Cu2InGaTe4 in I-4 by DFT (PBEsol) (remark: doubtful: the gap is so narrow that the bands may be inverted) -> directionally averaged hole effective mass (harmonic mean) 0.066 m₀
orthorhombic KScHf<sub>2</sub>O<sub>6</sub> in Pmm2, #25, keeping the KScTi<sub>2</sub>O<sub>6</sub> lattice by PBE+U (remark: doubtful) -> directionally averaged hole effective mass (harmonic mean) 2.056 m₀
trigonal ScLuO<sub>3</sub> in P3m1, #156 by DFT (PBEsol) (remark: doubtful) -> directionally averaged hole effective mass (harmonic mean) 0.776 m₀
cubic Ba<sub>2</sub>YNbO<sub>6</sub> in Fm-3m, #225 by DFT (PBE) -> directionally averaged hole effective mass (harmonic mean) 1.310 m₀
AlBPSb in R3m by DFT (PBE) -> directionally averaged hole effective mass (harmonic mean) 0.240 m₀, arithmetic mean of the Voigt and Reuss shear moduli 58.11 GPa, E<sub>Hill</sub> 142.0 GPa, elastic stiffness c11 172.9 GPa, elastic stiffness c12 42.31 GPa
Sc<sub>2</sub>SeTe<sub>2</sub>, two-dimensional (2D) nanosheet, uniaxially strained in-plane by +2.4%, normal to a shortest lattice vector, remaining dimensions unchanged by DFT (PBEsol) -> directionally averaged hole effective mass (harmonic mean) 0.174 m₀, energy relative to the unstrained structure 3.478 meV/atom, uniaxial stress (tension positive) 1.716 N/m
CaSn2CdO4 in Pm by DFT-LDA (remark: doubtful) -> directionally averaged hole effective mass (harmonic mean) 1.480 m₀
MgCdZn4O6 in P3m1 by DFT (PBE) -> directionally averaged hole effective mass (harmonic mean) 0.519 m₀
trigonal CdZn<sub>4</sub>S<sub>5</sub> in P3m1, #156, (0001) in-plane biaxial strain of +1% by DFT (PBE) -> directionally averaged hole effective mass (harmonic mean) 0.647 m₀
trigonal CaMg<sub>2</sub>Bi<sub>2</sub> in P-3m1, #164, (0001) in-plane biaxial strain of +1% by DFT (PBEsol) -> directionally averaged hole effective mass (harmonic mean) 0.077 m₀, energy relative to the unstrained structure 1.475 meV/atom, avg. in-plane stress (+ = tension) 0.811 GPa [experiment: unstrained CaMg2Bi2 (P-3m1): hole mass = 0.46 m_e (single crystal, density-of-states mass from room-temperature Seebeck and Hall data)]
monoclinic CaZn<sub>3</sub>O<sub>4</sub> in C2/m, #12 by DFT-LDA (remark: doubtful) -> directionally averaged hole effective mass (harmonic mean) 0.841 m₀
tetragonal Al<sub>5</sub>P<sub>2</sub>As<sub>2</sub>Sb in I-4m2, #119 by SCAN (remark: doubtful) -> directionally averaged hole effective mass (harmonic mean) 0.416 m₀
orthorhombic AgGaSSe in I2<sub>1</sub>2<sub>1</sub>2<sub>1</sub>, #24 by DFT (PBEsol) -> directionally averaged hole effective mass (harmonic mean) 0.215 m₀
rock salt GaN in Fm-3m, #225 by DFT (PBE) -> directionally averaged hole effective mass (harmonic mean) 0.651 m₀ [experiment: GaN (phase not stated): hole mass = 0.6 m_e (4 K)]
calcite-type manganese carbonate, -1.5% equibiaxial strain in (10-10), other strain components zero by DFT (PBE) (remark: doubtful) -> directionally averaged hole effective mass (harmonic mean) 3.316 m₀
Al4NPAs2 in I-4 by r2SCAN meta-GGA (remark: doubtful) -> directionally averaged hole effective mass (harmonic mean) 1.199 m₀
rhombohedral Zn<sub>3</sub>InGaO<sub>6</sub> in R3m, #160, under uniaxial strain of +3.6% in the [1-100] direction by DFT (PBEsol) -> directionally averaged hole effective mass (harmonic mean) 0.917 m₀, energy relative to the unstrained structure 6.735 meV/atom, uniaxial stress (tension positive) 5.199 GPa
Cd2SeSO8 in Amm2 by DFT-LDA -> directionally averaged hole effective mass (harmonic mean) 1.518 m₀
Be2C in Fm-3m, -1.5% uniaxial strain along [111] by TPSS -> directionally averaged hole effective mass (harmonic mean) 0.314 m₀
monoclinic GaAl<sub>2</sub>Sb<sub>3</sub> in Cc, #9 by PBEsol+D3(BJ) -> directionally averaged hole effective mass (harmonic mean) 0.134 m₀
rock salt NaI, (111) in-plane biaxial strain of +1% by TPSS -> directionally averaged hole effective mass (harmonic mean) 0.816 m₀, energy relative to the unstrained structure 0.326 meV/atom, avg. in-plane stress (+ = tension) 0.263 GPa
YAl4BN6 in P3m1, at 3 GPa by r2SCAN meta-GGA (remark: doubtful) -> directionally averaged hole effective mass (harmonic mean) 0.935 m₀
CsCl-type CsBr in Pm-3m by SCAN (remark: doubtful) -> directionally averaged hole effective mass (harmonic mean) 1.200 m₀
orthorhombic GeZr<sub>2</sub>O<sub>6</sub> in Immm, #71 by r2SCAN meta-GGA (remark: doubtful) -> directionally averaged hole effective mass (harmonic mean) 1.102 m₀